compound & symmetry & system & functional & volume per atom [Å3/atom] & measured \\
\hline
Zr$_{2}$Co$_{3}$Ni & R$\bar{3}$m & - & r²SCAN & 13.4 & - \\
Zr$_{3}$TiAs$_{4}$ & P3m1 & - & HSE06 & 19.4 & - \\
FeSi-type chromium monogermanide & - & at 3 GPa & PET-OMat-S (machine-learned potential) & 13.5 & - \\
SmRh$_{3}$B & Pm$\bar{3}$m & - & PBEsol & 14.6 & volume = 14.76 Å³/atom (diffraction) \\
bismuth tungstate & Aea2 & -1% biaxial strain parallel to (100) & HSE06 & 13.9 & unstrained Bi2WO6 (Pca21): volume = 13.55 Å³/atom (diffraction) \\
Pt$_{3}$CuAl$_{4}$ & Pmmm & - & PBEsol & 14.0 & - \\
LiHfPtGa & F-43m & - & MACE-MPA-0 (machine-learned potential) & 15.5 & - \\
Al$_{5}$As$_{2}$Sb$_{3}$ & R$\bar{3}$m & - & PET-OMAD-S (machine-learned potential) & 20.9 & - \\
Nb$_{2}$Se$_{3}$ & P2$_{1}$/m & +2.4% biaxial strain parallel to (100) & PBEsol+D3(BJ)-ATM & 19.4 & unstrained Nb2Se3 (P21/m): volume = 20.02 Å³/atom (diffraction) \\
Hf$_{2}$ZnO & Cmcm & - & HSE06 & 15.1 & - \\
V2MoZrN4 & P-6m2 & - & PBEsol & 9.7 & - \\
C4H9Cl2F3O3PTeSb & P21/c & - & HSE06+D3(BJ) & 13.0 & - \\